{"formula": "Cr", "sg": "Im-3m", "xc": "vdW-DF-cx", "remark": "in its own antiferromagnetic order", "net magnetic moment μ [μB per atom]": 0.00}
{"formula": "orthorhombic heptachromium tricarbide", "xc": "HSE06+D3", "net magnetic moment μ [μB per atom]": 0.37}
{"formula": "Cr3Ir", "sg": "Pm-3n", "xc": "r2SCAN", "remark": "in its own antiferromagnetic order", "net magnetic moment μ [μB per atom]": 0.00}
{"formula": "L21 InTiPd₂", "xc": "rev-vdW-DF2", "net magnetic moment μ [μB per atom]": 0.00}
{"formula": "chromium(III) fluoride", "sg": "R-3c", "xc": "vdW-DF2", "remark": "in its own antiferromagnetic order", "net magnetic moment μ [μB per atom]": 0.00}
{"formula": "Ba2YCu3O7", "sg": "Pmmm", "xc": "vdW-DF3-opt2", "net magnetic moment μ [μB per atom]": 0.00}
{"formula": "hexagonal tantalum disilicide", "xc": "revPBE+D3", "net magnetic moment μ [μB per atom]": 0.00}
{"formula": "9R-barium ruthenate", "xc": "SCAN", "net magnetic moment μ [μB per atom]": 0.13, "lab value": "BaRuO3 (3C cubic perovskite, Pm-3m): saturation moment per atom 0.16 μB"}
{"formula": "CeIn3", "sg": "Pm-3m", "xc": "revPBE+D3", "remark": "in its own antiferromagnetic order", "net magnetic moment μ [μB per atom]": 0.00}
{"formula": "AgGdGe", "sg": "P-62m", "xc": "vdW-DF-cx", "net magnetic moment μ [μB per atom]": 2.34}
{"formula": "epsilon-cobalt monosilicide", "xc": "r2SCAN+D4", "net magnetic moment μ [μB per atom]": 0.00}
{"formula": "Heusler MnCo₂Ge", "xc": "r2SCANh", "net magnetic moment μ [μB per atom]": 1.28, "lab value": "saturation moment per atom 1.27 μB (low temperature compared to Tc, SQUID magnetometry)"}
{"formula": "CdI2-type TiCl2", "sg": "P-3m1", "xc": "r2SCANh", "remark": "in its own antiferromagnetic order", "net magnetic moment μ [μB per atom]": 0.00}
{"formula": "TaCl3", "sg": "C2/m", "xc": "HSE06+D3", "net magnetic moment μ [μB per atom]": 0.00}
{"formula": "fluorite uranium dioxide", "xc": "vdW-DF-cx", "net magnetic moment μ [μB per atom]": 0.67}
{"formula": "L12-ordered PtFe₃", "xc": "rVV10", "net magnetic moment μ [μB per atom]": 2.09, "lab value": "saturation moment per atom 2.24 μB (Cu3Au type, 0 K, ordered state)"}
{"formula": "MgCu2-type Fe₂Y", "xc": "HSE06+D3", "net magnetic moment μ [μB per atom]": 1.29, "lab value": "saturation moment per atom 0.967 μB (cubic, magnetization)"}
{"formula": "Ni2VGa", "sg": "Fm-3m", "xc": "RPBE", "net magnetic moment μ [μB per atom]": 0.00}
{"formula": "perovskite potassium copper fluoride", "sg": "I4/mcm", "xc": "RPBE", "remark": "in its own antiferromagnetic order", "net magnetic moment μ [μB per atom]": 0.00}
{"formula": "molybdenum oxydichloride", "sg": "C2/m", "xc": "r2SCAN", "remark": "in its own antiferromagnetic order", "net magnetic moment μ [μB per atom]": 0.00}
{"formula": "dwornikite (NiSO₄·H₂O)", "xc": "HSE06+D3", "remark": "D3 may have made this false; in its own antiferromagnetic order", "net magnetic moment μ [μB per atom]": 0.00}
{"formula": "D022 VPt3", "sg": "I4/mmm", "xc": "B3LYP", "net magnetic moment μ [μB per atom]": 0.33, "lab value": "saturation moment per atom 0.025 μB (4.2 K, high-field magnetization to 150 kOe)"}
{"formula": "Fe₄PrP₁₂", "sg": "Im-3", "xc": "r2SCAN+D3", "remark": "4f moments left out", "net magnetic moment μ [μB per atom]": 0.00}
{"formula": "huntite-type gadolinium iron borate", "xc": "optB88-vdW", "remark": "in its own antiferromagnetic order", "net magnetic moment μ [μB per atom]": 0.00}
{"formula": "NiCr2O4", "sg": "Fd-3m", "xc": "RPBE", "net magnetic moment μ [μB per atom]": 0.57, "lab value": "saturation moment per atom 0.0457 μB (spinel)"}
{"formula": "D022 Pd₃Ta", "xc": "PBE", "net magnetic moment μ [μB per atom]": 0.00}
{"formula": "iron orthotitanate", "sg": "Imma", "xc": "RPBE", "net magnetic moment μ [μB per atom]": 0.00, "lab value": "Fe2TiO4 (ulvöspinel, Fd-3m): saturation moment per atom 0.029 μB (in a saturating field, approximate; weak net moment of a nominal antiferromagnet)"}
{"formula": "rock-salt gadolinium nitride", "xc": "r2SCAN0", "net magnetic moment μ [μB per atom]": 3.50, "lab value": "saturation moment per atom 3.5 μB"}
{"formula": "alpha-manganese molybdate", "sg": "C2/m", "xc": "revPBE", "remark": "in its own antiferromagnetic order", "net magnetic moment μ [μB per atom]": 0.00}
{"formula": "manganese bismuth telluride", "sg": "R-3m", "xc": "MS2", "remark": "in its own antiferromagnetic order", "net magnetic moment μ [μB per atom]": 0.00}
{"formula": "CdCl2-type nickel chloride", "sg": "R-3m", "xc": "r2SCAN+U+rVV10", "remark": "in its own antiferromagnetic order", "net magnetic moment μ [μB per atom]": 0.00}
{"formula": "Cu2Sb-type dimanganese antimonide", "xc": "r2SCAN+D4", "net magnetic moment μ [μB per atom]": 0.30, "lab value": "net moment 0.58 μB/atom (roughly, on a bulk sample)"}